With LDA, we obtain for NbGe2Sb [P3m1] an average volume per atom of 23.6 Å³/atom.

Calculations on NbMo2S3Se3 [P3m1] (+2.25% biaxial strain in the (0001) plane) with r2SCAN+D3(BJ) yield an average volume per atom of 20.1 Å³/atom.

With PBE, we obtain for NaPdSi2 [Cmcm] an average volume per atom of 18.5 Å³/atom.

With RPBE, we obtain for LiSi [Fd-3m] an average volume per atom of 15.7 Å³/atom. As measured, LiSi (I41/a) has a volume of 15.70 Å³/atom (293 K, diffraction).

Calculations on Ge3Si [P-3m1] with GFN1-xTB (tight binding) yield an average volume per atom of 23.7 Å³/atom.

With PBEsol, we obtain for Na6CSe [P-6m2] an average volume per atom of 22.4 Å³/atom.

With PBEsol+U, we obtain for CaLa2CrO6 [R-3] an average volume per atom of 13.0 Å³/atom.

With LDA, we obtain for WZrGe2Si2 [Amm2] an average volume per atom of 15.2 Å³/atom.

Calculations on AlBP2 [P3m1] with SevenNet-l3i5 (machine-learned potential) yield an average volume per atom of 15.7 Å³/atom.

Calculations on Si2CGe [P-4m2] (-1% [110] uniaxial strain) with LAK yield an average volume per atom of 15.4 Å³/atom.

Calculations on In4Te3S [Cmmm] with PBE yield an average volume per atom of 32.2 Å³/atom.

Calculations on MgZn3Se4 [P3m1] (biaxially strained by +4.5% in the (0001) plane) with PET-OMAD-S (machine-learned potential) yield an average volume per atom of 24.7 Å³/atom.

With r2SCAN, we obtain for YSc2N3 [P-3m1] an average volume per atom of 12.5 Å³/atom.

With SevenNet-0 (machine-learned potential), we obtain for Pb3Si3N8 [R3] (remark: doubtful: it relaxed to a cell whose proportions differ from the given one's by over 8%) an average volume per atom of 13.2 Å³/atom.

With PBE+U, we obtain for K2MnNiF6 [R3m] an average volume per atom of 15.4 Å³/atom.

Calculations on hexagonal CuSe (biaxially strained by -1.5% in the (0001) plane) with PBE yield an average volume per atom of 20.1 Å³/atom. In experiments on unstrained CuSe (P63/mmc), the volume is 19.31 Å³/atom (diffraction).

Calculations on rock-salt AgCl [Fm-3m] (pressurized to 4 GPa) with r2SCAN+D3(BJ) yield an average volume per atom of 19.6 Å³/atom. In the lab, AgCl (Fm-3m) at ambient pressure shows a volume of 21.33 Å³/atom (diffraction).

Calculations on SrAl2SnO6 [R32] (at 7.5 GPa) with SevenNet-0 (machine-learned potential) yield an average volume per atom of 10.2 Å³/atom.

With SevenNet-0 (machine-learned potential), we obtain for D03 Fe3Ga (pressurized to 5 GPa) an average volume per atom of 11.6 Å³/atom. As measured, Fe3Ga (Pm-3m) at ambient pressure has a volume of 12.67 Å³/atom (diffraction).

Calculations on B1 TiC with r2SCAN yield an average volume per atom of 10.2 Å³/atom. When it is measured, the volume is 10.13 Å³/atom (diffraction).

Calculations on CoNiGeSi [Pm] with MACE-MPA-0 (machine-learned potential) yield an average volume per atom of 12.7 Å³/atom.

Calculations on Mg2SSe [P-4m2] (biaxially strained by -1% in the (001) plane) with PBE yield an average volume per atom of 25.4 Å³/atom.

Calculations on La2AlLuO6 [Pm] with SevenNet-0 (machine-learned potential) yield an average volume per atom of 16.7 Å³/atom.

Calculations on InGa2PAs2 [P3m1] with PBE+D3 yield an average volume per atom of 24.3 Å³/atom.

With PBEsol, we obtain for CdZnO2 [P3m1] an average volume per atom of 13.9 Å³/atom.

Calculations on RuO2 [P42/mnm] (biaxially strained by +1% in the (001) plane) with PET-OMAD-S (machine-learned potential) yield an average volume per atom of 10.4 Å³/atom. Experiment gives unstrained RuO2 (P42/mnm) a volume of 10.46 Å³/atom (diffraction).

Calculations on InBNAs [P-6m2] with LDA yield an average volume per atom of 17.8 Å³/atom.

With PET-MAD-S 1.6+D3(BJ) (machine-learned potential), we obtain for InAl3O6 [R3] (biaxially strained by +0.75% in the (10-10) plane) an average volume per atom of 9.4 Å³/atom.

With MACE-MPA-0 (machine-learned potential), we obtain for Al2InGaO6 [R3] an average volume per atom of 10.0 Å³/atom.

With PET-OMAD-S (machine-learned potential), we obtain for HfSi [Fm-3m] an average volume per atom of 18.5 Å³/atom. Experiment gives HfSi (Pnma) a volume of 16.97 Å³/atom (diffraction).

Calculations on Al4ZrC4 [P-3m1] (-1% [1-100] uniaxial strain) with PBE yield an average volume per atom of 11.9 Å³/atom.

Calculations on ZrWS4 [P-6m2] (biaxially strained by +2% in the (0001) plane) with PBE+D3(BJ) yield an average volume per atom of 19.9 Å³/atom.